Calculations on a (1 0 0)-oriented GaTc2V surface (space group Fm-3m) with r²SCAN+rVV10 yield a specific surface energy of 2.8 J/m².
Calculations on 2H-AlP with r²SCAN+rVV10 yield a shear modulus μ of 49 GPa and a modulus of elasticity in tension of 125 GPa.
With r²SCAN+rVV10, we obtain for Zr(CO3)(OH)2 (space group P21) a magnetic moment per atom of 0.0 μB per atom.
With derived from HSE06, and from the study of self-trapping (r²SCAN+rVV10, with the carrier's self-interaction removed), we obtain for Cs2NaBiCl6 (space group Fm-3m) a calculated band gap minus the self-trapped hole level depth of 3.23 eV.
Calculations on Li3SF (space group Pm-3m) with r2SCAN meta-GGA yield a shear modulus μ of 47 GPa and a modulus of elasticity in tension of 110 GPa.
With r2SCAN meta-GGA, we obtain for Ni16Zr6Si7 G-phase a volumetric mass density of 7.57 g/cm³, a formation energy ΔEcp relative to the most competing phases of -89 meV/atom, a crystal binding energy relative to isolated atoms of 5.66 eV/atom and a density of states at the Fermi energy of 0.57 per eV per atom.
With r²SCAN+rVV10, we obtain for W3ZrSr2Ba2O6N6 (space group C2) an atomic volume of 13 A^3/atom.
Calculations on PbCaO3 (space group R3c) with HSE06 hybrid DFT yield an atomic volume of 14 A^3/atom.
Calculations on Ge on As's site in Al7As4PS3 (space group Pmc21) with r²SCAN+rVV10, against HSE06's band edges yield a dopant acceptor ionisation energy from the valence-band edge of 0.67 eV and a deepest defect level measured from the nearest band edge of 0.67 eV.
Calculations on a (1 1 2)-oriented Al3VZr2 surface (space group Cmcm) with r2SCAN meta-GGA yield a work function of 3.7 eV.
With r2SCAN meta-GGA, we obtain for Sn4CuNi2CoLi4 (space group P21/m) a magnetic moment per atom of 0.0 μB per atom.
With the study of a defect (r²SCAN+rVV10, against HSE06's band edges), we obtain for an interstitial hydrogen atom (H(i)) in InZnAgTe3 (space group Cm) a formation energy of the defect with the Fermi level at mid-gap, under growth conditions that favour it of 1.74 eV.
With r2SCAN meta-GGA, we obtain for Nb20EuLi3O31N (space group P1) a volumetric mass density of 5.63 g/cm³, a formation energy ΔEcp relative to the most competing phases of 128 meV/atom and a crystal binding energy relative to isolated atoms of 6.53 eV/atom.
Calculations on Re2Sc3Si3 (space group Cmcm) with r2SCAN meta-GGA yield an atomic volume of 17 A^3/atom. In experiments on Re2Sc3Si3 (C2), the volume is 18.20 Å³/atom (diffraction).
With r²SCAN+rVV10, we obtain for Cu2SiTe2Se (space group Cc) an atomic volume of 24 A^3/atom.
With G0W0 with the Bethe-Salpeter equation (from r²SCAN), we obtain for AlSbO4 (space group P-421m) a calculated optical energy gap from BSE on top of G0W0 of 4.29 eV, a lowest direct exciton energy (G0W0+BSE) of 4.29 eV and a calculated exciton binding energy included in the optical gap of 0.31 eV.